When Zr2NiAl3 [R-3m] is calculated with PBEsol, the net magnetic moment μ is 0.00 μB/atom.
We ran HSE06 on Ag₂MgScF₇ [No. 44] and found that its calculated band-gap energy is 4.10 eV.
When Co₂MnSn [No. 216] is calculated with r²SCAN, the E_f is 0.09 eV per atom. When Co2MnSn (Fm-3m) is measured, the formation enthalpy is -62.41 kJ/mol (powder, 298 K, high-temperature direct synthesis calorimetry).
When Li₄ZrNbTe₂O₁₂ [No. 1] is calculated with r²SCAN, the V/N is 10.7 Å³ per atom.